{"formula": "trigonal Ge2Si7Sn3", "sg": "P3m1, No. 156", "case": "under biaxial strain of -1% in the (11-20) plane", "xc": "GGA-PBEsol", "volume [Å^3/atom]": 23.5}
{"formula": "monoclinic AlCuRh2", "sg": "P2/m, No. 10", "xc": "DFT-LDA", "volume [Å^3/atom]": 12.8}
{"formula": "monoclinic Pt3Se8Ta", "sg": "C2/m, No. 12", "case": "at 6 gigapascals", "xc": "r2SCAN+rVV10", "volume [Å^3/atom]": 19.7}
{"formula": "rhombohedral In7Te10", "sg": "R32, No. 155", "case": "under biaxial strain of +1.5% in the (0001) plane", "lab value": "unstrained In7Te10 (R32): volume 35.52 Å³/atom (diffraction)", "xc": "r²SCAN", "volume [Å^3/atom]": 38.9}
{"formula": "rhombohedral F6Li8S", "sg": "R-3, No. 148", "xc": "r²SCAN", "volume [Å^3/atom]": 10.4}
{"formula": "SrBa3Au4", "sg": "P3m1", "xc": "PET-OMAD-S (machine-learned potential)", "volume [Å^3/atom]": 37.7}
{"formula": "orthorhombic Al2CoIn", "sg": "Cmcm, No. 63", "xc": "r²SCAN", "volume [Å^3/atom]": 15.9}
{"formula": "monoclinic Ga3Mg2Ni2", "sg": "C2/m, No. 12", "xc": "GGA-PBEsol", "volume [Å^3/atom]": 15.1}
{"formula": "RbPdF6", "sg": "R-3m", "xc": "DFT-LDA", "volume [Å^3/atom]": 13.5}
{"formula": "CrRu2MgZn", "sg": "Pmmn", "case": "+1.5% biaxial strain in the (100) plane", "xc": "HSEsol", "volume [Å^3/atom]": 13.9}
{"formula": "rhombohedral KTO", "sg": "R-3, No. 148", "lab value": "KTaO3 (Pm-3m): volume 12.69 Å³/atom (298 K, diffraction)", "xc": "r²SCAN", "volume [Å^3/atom]": 15.3}
{"formula": "monoclinic Ga4InN5", "sg": "Cm, No. 8", "case": "at 1.5 gigapascals", "xc": "r²SCAN", "volume [Å^3/atom]": 12.1}
{"formula": "hexagonal CdPbSe2", "sg": "P63mc, No. 186", "case": "uniaxial strain ∥ [11-20]: -4.5%", "xc": "GGA-PBEsol", "volume [Å^3/atom]": 29.0}
{"formula": "rhombohedral Ca3N8NaTa4", "sg": "R-3m, No. 166", "case": "uniaxial strain ∥ [11-20]: +0.75%", "xc": "GGA-PBEsol", "volume [Å^3/atom]": 11.8}
{"formula": "rhombohedral CaCrF6", "sg": "R-3, No. 148", "lab value": "volume 14.54 Å³/atom (diffraction)", "xc": "DFT-LDA", "volume [Å^3/atom]": 12.2}
{"formula": "tetragonal Ge2Mo5Ru", "sg": "P-4m2, No. 115", "xc": "MACE-MPA-0 (machine-learned potential)", "volume [Å^3/atom]": 15.1}
{"formula": "Au4Ag4Sn", "sg": "I4/mmm", "xc": "r²SCAN", "volume [Å^3/atom]": 18.0}
{"formula": "tetragonal Co2GaHf2InIr2", "sg": "P-4m2, No. 115", "xc": "PET-OMat-S (machine-learned potential)", "volume [Å^3/atom]": 16.0}
{"formula": "MnFe5Pt6", "sg": "Cmmm", "xc": "SevenNet-0 (machine-learned potential)", "remark": "not the ground state", "volume [Å^3/atom]": 13.9}
{"formula": "tetragonal N3YZr2", "sg": "I4/mmm, No. 139", "xc": "r²SCAN", "volume [Å^3/atom]": 12.8}
{"formula": "tetragonal PPdRh", "sg": "P4/nmm, No. 129", "xc": "r²SCAN", "volume [Å^3/atom]": 14.4}
{"formula": "triclinic Al2MoNbTi", "sg": "P-1, No. 2", "case": "uniaxial strain ∥ [001]: +1%", "xc": "GGA-PBEsol", "volume [Å^3/atom]": 15.9}
{"formula": "tetragonal As4In5N", "sg": "I4/mmm, No. 139", "xc": "GGA-PBEsol", "volume [Å^3/atom]": 20.8}
{"formula": "La6Cu2ZnAg3", "sg": "I4mm", "xc": "HSE", "volume [Å^3/atom]": 27.0}